First-principles data

LDA run on Sn2SSe3 (space group P3m1) finished: calculated band gap E_g = 0.4 eV
HSE06@PBE run on GaAl2N3 (space group Immm), -2% biaxial strain in the (001) plane finished: calculated band gap E_g = 3.9 eV; vs measured: GaAl2N3 (alloy, P63mc): band gap = 4.87 eV (film, optical transmittance and reflectance)
HSE run on wurtzite CdSe finished: calculated band gap E_g = 1.6 eV; vs measured: band gap = 1.7 eV (hexagonal)
LAK run on SnVGe2 (space group P-4m2) finished: calculated band gap E_g = 0.0 eV
HSE06@PBE run on In2Al2P3As (space group Amm2), on the lattice of Ga2Al2P3As finished: calculated band gap E_g = 1.7 eV
r²SCAN run on TlSbPBr (space group R3m), +1.6% biaxial strain in the (0001) plane finished: calculated band gap E_g = 0.0 eV
PBE0@PBE run on AlInO3 (space group R-3c) finished: calculated band gap E_g = 4.2 eV
LDA run on cubic CsGeCl3 finished: calculated band gap E_g = 0.8 eV
GGA-PBEsol run on WTiO4 (space group Pnc2), -0.8% uniaxial strain along [100] finished: calculated band gap E_g = 0.0 eV
r²SCAN run on LuBiSc2O6 (space group R32), on the lattice of TiBiSc2O6 finished: calculated band gap E_g = 2.2 eV
GLLB-SC run on HfZrO4 (space group Pc), -0.8% uniaxial strain along [001] finished: calculated band gap E_g = 7.1 eV
PBE+D3 run on MgZnO2 (space group P3m1), -1.5% uniaxial strain along [0001] finished: calculated band gap E_g = 1.8 eV; vs measured: MgZnO2 (alloy, P63mc): band gap = 4.5 eV (film)
GGA-PBEsol run on Rb2CaSnIBr5 (space group Pmmm) finished: calculated band gap E_g = 1.0 eV
r²SCAN run on Co4GeSi3 (space group P2_1), at 7.5 GPa finished: calculated band gap E_g = 0.0 eV
r2SCAN+rVV10 run on GeSe, freestanding sheet, +2.25% biaxial strain in its plane finished: calculated band gap E_g = 0.7 eV
HSEsol run on SnHfS4 (space group P-3m1) finished: calculated band gap E_g = 1.6 eV
GGA-PBEsol run on SC16 GaAs, -1.5% biaxial strain in the (111) plane finished: calculated band gap E_g = 0.0 eV; vs measured: unstrained GaAs (sphalerite, F-43m): band gap = 1.43 eV (at Γ)
LDA run on Hf3AuZn2 (space group P-3m1), +3% uniaxial strain along [0001] finished: calculated band gap E_g = 0.0 eV
HSE run on BaSrHfTiO6 (space group P4/nmm) finished: calculated band gap E_g = 3.3 eV
rev-vdW-DF2 run on SnReSe4 (space group P-6m2), +2.4% shear strain between [11-20] and [1-100] finished: calculated band gap E_g = 0.0 eV
GGA-PBEsol run on ScYN2 (space group P3m1), on the lattice of ScInN2 finished: calculated band gap E_g = 2.7 eV
AM05 run on HfTiNb2C2N2 (space group P3m1), +2% uniaxial strain along [11-20], other dimensions held finished: calculated band gap E_g = 0.0 eV
r²SCAN run on CdHgSTe (space group R3m) finished: calculated band gap E_g = 0.0 eV
GGA-PBEsol run on Y5Sb3 (space group P6_3/mcm), +2% uniaxial strain along [1-100] finished: calculated band gap E_g = 0.0 eV
HSE06@PBE run on CdSnGe2O7 (space group C2), +2% uniaxial strain along [100] finished: calculated band gap E_g = 3.6 eV
GW (G₀W₀@PBE) run on RuTeSe (space group Pmn2_1) finished: calculated band gap E_g = 0.9 eV
HSEsol run on Cs2PtCl6 (space group Fm-3m), +0.75% uniaxial strain along [001] finished: calculated band gap E_g = 3.4 eV; vs measured: unstrained Cs2PtCl6 (Fm-3m): optical gap = 2.16 eV (powder)
PBE0 run on InGaPAs (space group P3m1) finished: calculated band gap E_g = 1.0 eV
r²SCAN run on rock-salt CdTe, -0.75% uniaxial strain along [110] finished: calculated band gap E_g = 0.0 eV; vs measured: unstrained CdTe (phase not stated): band gap = 1.5 eV (bulk crystal)
GW (G₀W₀@PBE) run on InGaAlSb3 (space group Cm) finished: calculated band gap E_g = 0.9 eV
r2SCAN+rVV10 run on HfNb2N3 (space group Immm) finished: calculated band gap E_g = 0.0 eV
GGA-PBEsol run on Ba2AlTaO6 (space group P4/mmm), +2% biaxial strain in the (001) plane, other dimensions held finished: calculated band gap E_g = 0.8 eV